compound  symmetry  system  method  remark  calculated band gap [eV]  observed
MnN2S2  P-3m1  -  HSE06  -  0.68  -
ordered Ga0.75Al0.25Se0.5S0.5  P3m1  under uniaxial strain of +2.4% in the [1-100] direction, other dimensions fixed  PBEsol+D3(BJ)  -  1.22  -
RhSeBr  P3m1  on the lattice of RhTeBr  BEEF-vdW  -  0.96  -
Y4SnSbS2  P2/m  -  WC  -  0.00  -
C16H4F6P2Se2  P-1  at 1.5 gigapascals  HSE06+D3  -  1.87  -
RbMnBiCl6  P312  -  HSE06  -  4.61  -
titanium nickel silicide TiNi2Si6  P-3m1  (0001)-plane biaxial strain: -1%  PBEsol  -  0.00  -
CsZn4N2As  P4/mmm  -  WC  -  0.00  -
cesium mercury selenide Cs2HgSe2  C2/m  -  evGW0@r²SCAN  -  3.60  Cs2HgSe2 (Pbam): optical gap = 3.0 eV (at an unstated temperature, by diffuse reflectance, on a powder)
tantalum iron silicide Ta2FeSi2  P4/mbm  -  optB88-vdW  -  0.00  -
scandium indium selenide Sc2InSe  R3m  -  HSE06  -  0.00  -
BaAg2SiSe2Te2  Fmm2  +1% uniaxial deformation along [001]  HSE06  -  1.32  -
Ca-Zn-Al-Sn compound Ca2Zn4AlSn3  C222  -  HSE06  -  0.00  -
Ag2HgSnS2Se2  Cm  -  r2SCAN  doubtful: the gap is so narrow that the bands may be crossed or inverted  0.03  -
MnCo2Ge  Fm-3m  -2% biaxial strain in the (111) plane  LDA  -  0.00  unstrained MnCo2Ge (L21 Heusler, Fm-3m): band gap = 0 eV (metallic, no gap)
TaRuCu3Pt  R3m  -  HSE06  -  0.00  -
Sn2Pb2GeSTe4  Imm2  -  r2SCAN  -  0.69  -
ordered AlP0.5As0.5  R3m  -2.4% biaxial strain in (10-10), no Poisson relaxation  evGW0@r²SCAN  -  2.00  -
Lu2AsTe  P63/mmc  -  r²SCAN+SOC  -  0.00  -
permingeatite (Cu3SbSe4)  -  (110)-plane biaxial strain: -0.75%  HSE06  -  0.00  unstrained Cu3SbSe4 (I-42m): band gap = 0.3 eV (direct, approximate)
CuGa2PSe2  I-4m2  -  r2SCAN  -  0.56  -
cadmium hexafluorozirconate  Cmme  lattice parameters set to PbZrF6 values  r2SCAN  -  4.76  -
Sc3GeN  Pm-3m  at 6 gigapascals  N12  -  0.00  -
magnesium lead chloride Mg2PbCl6  P-31m  -  DD-RSH-CAM  -  6.45  -
TiSnSSe3  Cm  (100)-plane biaxial strain: -1%  rev-vdW-DF2  -  0.00  -
Ga2TeSe2  P1  (001)-plane biaxial strain: -2.4%  mBEEF  -  1.59  -
La2Ni3ZnSb4  P-4m2  -1% uniaxial strain along [110]  HSE06  -  0.00  -
cadmium mercury zinc telluride Cd3Hg2ZnTe6  P3m1  (0001)-plane biaxial strain: +1.6%  r2SCAN  -  0.35  -
Cs3NaTe4  Immm  -1.6% uniaxial strain along [001]  SCAN+rVV10  -  0.51  -
Ag-Au-In compound Ag2AuIn4  C2/m  -  vdW-DF3-opt1  -  0.00  -
copper germanide Cu2Ge3  P63/mmc  -  HSE06  -  0.00  -
ordered PbMgS0.5Se1.5  P3m1  -  GLLB-SC  -  2.41  -